r²SCAN+D3(BJ)-ATM gives ordered Hf0.25Zr0.5Ti0.25O2 (space group Pmm2) an average ε∞ of 5.614.
GGA-PBEsol gives KLiTaNbO6 (space group F-43m) an average ε∞ of 5.844, a long-wavelength index of refraction (isotropic average) of 2.417 and a double refraction (ne − no) of 0.000.
GGA-PBE predicts that ordered Sc0.5Al0.5N (space group Pmmn) (remark: doubtful) has an average ε∞ of 7.941.
GGA-PBEsol gives ordered Na2Mo0.5W0.5O4 (space group F-43m) an average ε∞ of 2.903, a long-wavelength index of refraction (isotropic average) of 1.704 and a double refraction (ne − no) of 0.000.
LDA predicts that AlBiLaO6Sc (space group R3) has an average ε∞ of 5.674, a long-wavelength index of refraction (isotropic average) of 2.382 and a double refraction (ne − no) of -0.037.
PBE+D3(BJ) predicts that trigonal I3Sb has an average ε∞ of 7.599 and a long-wavelength index of refraction (isotropic average) of 2.757. Experiment gives it an electronic permittivity of 5.3 (in the basal plane) and a refractive index of 2.78 (at 589 nm, 298 K).
GGA-PBE predicts that Pb2ZrTiO6 (space group Pmm2) has an average ε∞ of 6.146 and a long-wavelength index of refraction (isotropic average) of 2.479. Experimentally, PbZr0.5Ti0.5O3 (alloy, P4mm) has a refractive index of 2.54 (film, ellipsometry at 633 nm). Experimentally, PbZr0.5Ti0.5O3 (perovskite, P4mm) has an electronic permittivity of 5.64 (film, spectroscopic ellipsometry).
GGA-PBE predicts that TiGeAs2O (space group P21) (remark: doubtful) has an average ε∞ of 18.58 and a long-wavelength index of refraction (isotropic average) of 4.310.
GGA-PBEsol predicts that Al3B3GaInN8 (space group Pm) has an average ε∞ of 5.546 and a long-wavelength index of refraction (isotropic average) of 2.355.
GGA-PBEsol gives Rb2Pt3S4 (space group Fmmm) an average ε∞ of 6.436 and a long-wavelength index of refraction (isotropic average) of 2.537.
GGA-PBEsol predicts that ordered Hf0.5Ti0.5O2 (space group I41/a) has an average ε∞ of 5.860, a long-wavelength index of refraction (isotropic average) of 2.421 and a double refraction (ne − no) of -0.193. In experiments on Hf0.5Ti0.5O2 (orthorhombic, Pbcn), the refractive index is 2.08 (film, at 550 nm, as deposited, XPS Hf:Ti 0.48:0.52).
GGA-PBEsol gives Cl6CsInLiRb (space group F-43m) an average ε∞ of 3.148, a long-wavelength index of refraction (isotropic average) of 1.774 and a double refraction (ne − no) of 0.000.
PBE+D2 gives F3KZn fluoroperovskite an average ε∞ of 2.357, a long-wavelength index of refraction (isotropic average) of 1.535 and a double refraction (ne − no) of 0.000. Experimentally, F3KZn (Pm-3m) has an electronic permittivity of 2.17 (single crystal, infrared reflectivity at room temperature) and a refractive index of 1.53 (at 589 nm).
GGA-PBEsol predicts that ordered NaBr0.5Cl0.5 (space group P4/mmm) has an average ε∞ of 2.747, a long-wavelength index of refraction (isotropic average) of 1.657 and a double refraction (ne − no) of -0.003.
GGA-PBE gives Li3NbS4 (space group P-43m) an average ε∞ of 3.106, a long-wavelength index of refraction (isotropic average) of 1.762 and a double refraction (ne − no) of 0.000.
r²SCAN predicts that ordered GeS1.5Se0.5 (space group P1) has an average ε∞ of 5.603 and a long-wavelength index of refraction (isotropic average) of 2.367.
r²SCAN+D3(BJ)-ATM predicts that ordered Na0.75Li0.25H (space group Pm-3m) has an average ε∞ of 3.019.
GGA-PBEsol gives AsBr5Mg4 (space group P-62m) an average ε∞ of 3.992 and a long-wavelength index of refraction (isotropic average) of 1.998.
GGA-PBEsol gives ordered Sc0.8In0.2N (space group Immm) (remark: doubtful) an average ε∞ of 10.45 and a long-wavelength index of refraction (isotropic average) of 3.233.
GGA-PBEsol gives ordered Sc0.5In0.125Al0.125Ga0.25N (space group P2/m) (remark: doubtful) an average ε∞ of 10.39.
r²SCAN gives AlBGa3InP6 (space group P1) an average ε∞ of 9.491 and a long-wavelength index of refraction (isotropic average) of 3.081.
r²SCAN predicts that ordered Hf0.5Zr0.5S2 (space group Pc) has an average ε∞ of 10.36 and a long-wavelength index of refraction (isotropic average) of 3.219.
GGA-PBEsol predicts that AgAsK2 (space group Cmcm) (remark: doubtful) has an average ε∞ of 7.194 and a long-wavelength index of refraction (isotropic average) of 2.682.
GGA-PBEsol predicts that ordered Al1.5Ga0.5O3 (space group Pm) has an average ε∞ of 3.561 and a long-wavelength index of refraction (isotropic average) of 1.887.